Simulation summary

Formula, Space group, System, measured, Functional, Result
SnSbTe, P-3m1, -, -, r2SCAN+rVV10, average volume per atom 32.4 Å^3/atom
Ca2PbTe3, I4/mmm, -, -, HSE06 hybrid DFT, computed direct gap E_g^dir 1.70 eV
Ba2Mn2Zn2As2Te3, I-4m2, -, -, r2SCAN+rVV10, total magnetic moment per atom 0.00 μB per atom
YNb3C3, C2/m, -, -, r2SCAN meta-GGA, ΔH_f -0.61 eV per atom
Zn2MnWS6, C2, -, -, r2SCAN+rVV10, largest atomic magnetic moment 4.02 μB; magnetic polarization J 0.00 T; energy gain of the FM state over the most stable alternative spin configuration -24 meV per magnetic atom
Ca2RuSbO7, Imma, -, -, HSE06 hybrid DFT, total magnetic moment per atom 0.00 μB per atom
HfNbNi2, R-3m, spin polarization neglected, -, r2SCAN meta-GGA, ΔH_f -0.28 eV per atom
Mg2FeAlMo2O8, Pmma, -, -, r2SCAN+U, computed direct gap E_g^dir 1.59 eV
SrGa2GeN4, Cc, -, -, r2SCAN meta-GGA, ΔH_f -0.64 eV per atom
CuSeS3, P21, -, -, r2SCAN+rVV10, total magnetic moment per atom 0.00 μB per atom
ScIn3O3, R3, -, -, r2SCAN meta-GGA, total magnetic moment per atom 0.00 μB per atom
paramontroseite VO2, Pnma, -, "VO2 (monoclinic M1, P21/c): bulk modulus 213 GPa (300 K, high-pressure powder XRD)", r2SCAN+U, K_0 146 GPa
Fe3GaO6, C2/c, -, -, HSE06 hybrid DFT, computed direct gap E_g^dir 2.78 eV; crystal density 5.14 g/cm³; energy relative to competing phases 46 meV atom⁻¹
Mg3IrO6, R-3, -, -, r2SCAN meta-GGA, K_0 144 GPa
MgIn2GeO6, R3, -, -, r2SCAN+U, ΔH_f -2.12 eV per atom
YMn2SnSi, I4mm, (001)-oriented surface, -, r2SCAN meta-GGA, surface formation energy 1.30 J/m^2